First-principles data

PdNi in R-3m by LDA => average DOS within approximately ±0.2 eV of the Fermi level 1.612 states/eV per atom, mean Fermi speed 2.900 10⁵ m/s, electron spin polarization in an energy window around E_F -69.86 %, highest spin magnetic moment among all atomic sites 0.758 Bohr magnetons
Zr4Al3C6 in P63/mmc, +1.5% uniaxial strain along [0001] by MACE-MPA-0 (machine-learned potential) => average volume per atom 13 A^3/atom
ordered Sn0.5Si0.5O2 in Cmmm, P = 6 GPa by SCAN => hole effective mass m_h* harmonically averaged over directions 1.379 mₑ
MnBiSbS4, ultrathin sheet by PBE (remark: doubtful) => ionization potential 5.4 eV
Pb3Hf2O7 in I4/mmm by PBEsol => lowest optical-branch frequency at the BZ center (negative for an imaginary mode) -102.8 cm^-1
HfPt5 in F-43m by PBE => heat of formation -0.5 eV/atom
InVP2Cl2 in P-6m2 by vdW-DF-cx => heat of formation -0.6 eV/atom
Pb3Hf2S7 in I4/mmm by PBEsol => average volume per atom 24 A^3/atom
ordered Sn2Si0.5Ge0.5P4 in Pm by r2SCAN => average distance from the P site to its first coordination shell 2.438 Å
δ-NbN by LDA => average volume per atom 10 A^3/atom [measured: volume 10.50 Å³/atom (diffraction)]
ordered K1.5Li1.5P0.5As0.5 in R3m, (0001) biaxial strain, ε = +1.6% by PBE => computed lowest direct band-gap energy E_dir 1.215 eV
AlBAs2 in R3m, +3% uniaxial deformation along [0001] by LDA => lattice parameter a 3.634 Å, lattice parameter c 19.05 Å, ρ_calc 4.289 g/cm3, mean nearest-neighbour (NN) spacing 2.185 Å, shortest center-to-vertex distance in the As coordination polyhedron 2.091 Å, first-shell As bond distance (max.) 2.517 Å
ScN in P63mc, on the lattice of InN by PW91 => computed lowest direct band-gap energy E_dir 2.843 eV [measured: unstrained ScN (rock-salt, Fm-3m): smallest direct gap 2.1 eV]
fluorite-type Al2Cu in Fm-3m by PBE+D3 => average volume per atom 16 A^3/atom [measured: Al2Cu (I4/mcm): volume 14.96 Å³/atom (diffraction)]
FeSb in P63/mmc, spins ferromagnetic by LAK => net spin moment 1.0 μB/atom
Mo2Co in Fm-3m by PBEsol => average DOS within approximately ±0.2 eV of the Fermi level 1.272 states/eV per atom
Ba3ZrTi2O9 in Pmm2, +2.25% shear, axes [010] and [100] by PBE (remark: doubtful: the cell may not be fully relaxed) => computed lowest direct band-gap energy E_dir 2.536 eV
Ga3Y2Sb5 in Imm2 by PET-MAD-S 1.6 (machine-learned potential) (remark: doubtful: it relaxed to a cell whose proportions differ from the given one's by over 8%) => VRH shear modulus G 11.13 GPa, Young's modulus (Voigt–Reuss–Hill average) 30.46 GPa, Poisson's ratio (Voigt–Reuss–Hill average) 0.368, speed of sound (longitudinal, polycrystalline) 3.149 km s⁻¹, polycrystalline shear wave velocity 1.437 km s⁻¹, θ_D from the mean sound velocity 154.0 K
GeSb2Se2Te2, sheet, -2% uniaxial strain in its plane, at right angles to a shortest lattice vector by r2SCAN => computed band-gap energy 0.5 eV
γ-SnF2 in P41212, +4.5% uniaxial strain along [001] by PBEsol => electron effective mass m* 0.65 mₑ
Fe3CoPd3Ni5 in Pmm2 by MACE-MPA-0 (machine-learned potential) => bulk modulus 185 GPa
ordered Sc0.6Ga0.4N in I4/mmm by r2SCAN => average volume per atom 11 A^3/atom
Dy2Cr15Si2 in R-3m by PBE => lattice parameter a 8.279 Å, lattice parameter c 13.04 Å
Ga4PAs2Sb in I-42m by PBE => heat of formation -0.3 eV/atom